Simulation summary

Compound & Space group & Case & Functional & Volume per atom [Å^3/atom] & expt. \\
\hline
Cd3Hg3Se5Te & P3m1 & -1% biaxial strain in the (10-10) plane & HISS & 29.3 & - \\
zinc blende GaSb & F$\bar{4}$3m & (110)-plane biaxial strain: +1.5% & PET-OMat-S+D3(BJ) (machine-learned potential) & 29.4 & - \\
FeAu$_2$Rh & I$\bar{4}$m2 & pressurized to 4 GPa & GGA-PBEsol & 14.6 & - \\
Au$_4$SnSb & P4mm & - & GGA-PBEsol & 20.1 & - \\
LaNiO$_4$ & P$\bar{1}$ & uniaxial [001] strain of -1% & HSE & 12.9 & - \\
CuTiP2 & P4/nmm & - & DFT-LDA & 13.0 & - \\
Ni$_3$Sn & I4/mmm & - & MACE-MPA-0 (machine-learned potential) & 13.0 & Ni3Sn (Fm-3m): volume 13.37 Å³/atom (diffraction) \\
MgAlGaSnAs$_4$ & I$\bar{4}$ & pressurized to 4 GPa & N12 & 23.2 & - \\